First-principles data

## scheelite-type BaWO4 in I41/a, (001) surface, 6.5 Å film
HSE06@PBE results
calculated smallest direct gap: 6.398 eV

## Ge₂Sc₂Se₅ in P3̄m1, trigonal, 2D slab, 2L
HSE06 results
calculated smallest direct gap: 1.272 eV

## (112̄0) SSeZn₂ surface in P3m1, trigonal, film thickness 7.8 Å
HSE06@PBE results
calculated smallest direct gap: 3.489 eV

## (112̄0) delafossite AgInO₂ surface, film thickness 9.9 Å
HSE06@PBE results
calculated smallest direct gap: 1.585 eV
observed: bulk AgInO2 (3-layer polytype, R-3m): smallest direct gap 3.0 eV (powder, diffuse reflectance)

## (101) Si₂Sn surface in I4₁/amd, tetragonal, H-capped slab of thickness 4.0 Å
AM05 results
calculated smallest direct gap: 1.354 eV

## MgS in P63mc, (10-10) surface, 10.5 Å film
PBEsol results
calculated smallest direct gap: 0.270 eV

## MgZn3O4 in R3m
PBEsol results
calculated smallest direct gap: 1.010 eV
observed: Mg0.25Zn0.75O (alloy, wurtzite, P63mc): band gap 3.8 eV (film, 300 K, optical absorption)

## SnSSe in P21/m
HSE06@PBE results
calculated smallest direct gap: 1.677 eV

## YAlN2 in R-3m, (11-20) surface, 8.0 Å film
HSE06 results
calculated smallest direct gap: 1.897 eV

## Ga2SeS in P3m1, sheet, 4 layers
HSE06@PBE results
calculated smallest direct gap: 2.057 eV

## (100) Mg₄S₅Zn surface in C2/m, monoclinic, film thickness 10.6 Å
vdW-DF-cx results
calculated smallest direct gap: 1.282 eV

## Ga₅InSe₆ in Cm, monoclinic
LDA results
calculated smallest direct gap: 0.587 eV

## zinc-blende CdTe in F-43m, (110) surface, 11.7 Å film
HSE06 results
calculated smallest direct gap: 1.981 eV
observed: bulk CdTe (sphalerite, F-43m): band gap 1.5 eV (at Γ)

## (101̄0) alpha-NaS surface, film thickness 11.1 Å
PBE results
calculated smallest direct gap: 1.125 eV

## CdO₃Sn in C2/m, monoclinic
HSE06@PBE results
calculated smallest direct gap: 2.072 eV
observed: CdO3Sn (Pnma): band gap 3.0 eV (powder)

## (110) NaCl-type SrTe surface, film thickness 14.0 Å
PBEsol results
calculated smallest direct gap: 1.539 eV
observed: bulk SrTe (Fm-3m): smallest direct gap 3.6 eV (optical spectroscopy)